DFT results

compound; symmetry; system; method; remark; result; experiment
Mo₂WHfN₄; No. 10; under an applied pressure of 8 GPa; DFT (PBE); -; "a 4.953 Å; lattice parameter b 2.896 Å; unit-cell edge length c 5.746 Å; mass density 12.30 g/cm³; average nearest-neighbor distance ⟨d_NN⟩ 2.182 Å; shortest N–X distance (X in the first shell) 2.165 Å"; -
NbPtTe4; P2/m; at 4.5 GPa; DFT (r2SCAN); -; electronic density of states near the Fermi level (within about 0.2 eV) 0.602 states/eV per atom; -
LiCaP; P-62m; -; DFT (PBEsol); -; "elastic stiffness constant C13 28.76 GPa; elastic stiffness constant C33 127.2 GPa; elastic stiffness constant C44 51.68 GPa; Poisson's ratio ν_H in the Hill approximation 0.179; longitudinal wave velocity of the polycrystalline aggregate 6.969 km/s; transverse acoustic velocity v_T in polycrystalline form 4.358 km/s"; -
o-phosphorus(V) oxide; -; -; BLYP; doubtful: it includes the strain energy of another functional's geometry; ΔE_f -1.9 eV per atom; formation enthalpy -3096 kJ/mol for P4O10 (orthorhombic, 298 K)
α-cesium tin tribromide; -; -; PET-OMat-S (machine-learned potential); -; V/N 41 Å³/atom; -
cubic Ba2BiTaO6; Fm-3m; -; hybrid DFT (HSE06); -; computed E_g 3.8 eV; Ba2BiTaO6 (R-3): band gap 3.2 eV (film, 40 nm, optical absorption)
LiVNBr; P-6m2; at 4 GPa; PBE+D3(BJ); -; relative change in volume ΔV/V_0 -5.061 %; -
ZrS2; -; sheet; DFT (PBE); -; lowest optical phonon frequency at Γ (imaginary shown as negative) 145.9 cm⁻¹; -
fluorite-type stannic oxide; No. 225; with the lattice vectors of ZrO₂; AM05; doubtful: the gap is so narrow that the bands may be inverted; electron effective mass 0.12 m_0; unstrained SnO2 (P42/mnm): electron mass 0.3 m_e (density-of-states)
HfTiS4; P-3m1; -1% biaxial strain in the (0001) plane; DFT-LDA; -; "strain-induced change in total energy 2.575 meV/atom; direction-averaged in-plane stress σ_ip (positive for tension) -1.768 GPa"; -
Hf5Si3; P63/mcm; -; DFT-LDA; -; computed E_g 0.0 eV; -
SnSi2; Imm2; -; GFN1-xTB (tight binding); -; V/N 25 Å³/atom; -
hcp hafnium; -; -; DFT (r2SCAN); -; V/N 22 Å³/atom; volume 22.35 Å³/atom (diffraction)
NbLi₇O₆; No. 146; -; HSEsol; -; computed E_g^dir 5.481 eV; -
NiCeLaO₄; No. 107; +3% biaxial strain parallel to (001), zero out-of-plane strain; DFT (PBE); doubtful; net magnetic moment μ 0.1 μ_B/atom; -
Mn₄Cd₃MgO₈; No. 156; -; DFT (PBEsol); not the ground state; computed E_g 0.0 eV; -